DFT results

[DD-r²SCANH] ordered Ga₀.₇₅Al₀.₂₅P₀.₂₅As₀.₇₅ (R3m), under biaxial strain of +1.2% in the (112̄0) plane: computed smallest direct gap = 1.688 eV
[HSE06 hybrid DFT] ordered Ba₀.₅Sr₀.₅SO₄ (R3̄), at 5 GPa: computed smallest direct gap = 8.287 eV
[r²SCAN+rVV10] MgWO4 (Cmcm): computed smallest direct gap = 5.196 eV [measured: MgWO4 (wolframite, P2/c): band gap 4.06 eV (direct, optical absorption)]
[DFT (PBEsol)] wurtzite CdTe (P6₃mc), under uniaxial strain of -0.5% in the [0001] direction: computed smallest direct gap = 0.703 eV [measured: CdTe (P63mc): band gap 1.47 eV (film, UV-Vis absorption)]
[HSE06 hybrid DFT] Y₂VSbO₈ (I4̄m2), same cell size and shape as Y₂VAsO₈: computed smallest direct gap = 5.353 eV
[GW (G0W0@r²SCAN)] MgGa2SiN4 (I-42m), at 9 GPa: computed smallest direct gap = 5.125 eV
[DFT (PBEsol)] Ga3AlN4 (P-43m), +0.8% biaxial strain in the (001) plane: computed smallest direct gap = 2.219 eV [measured: Ga3AlN4 (alloy, P63mc): band gap 3.95 eV (film, 106 nm, 300 K, spectroscopic ellipsometry)]
[DD-RSH-CAM] LiZrRhGe (F4̄3m): computed smallest direct gap = 2.364 eV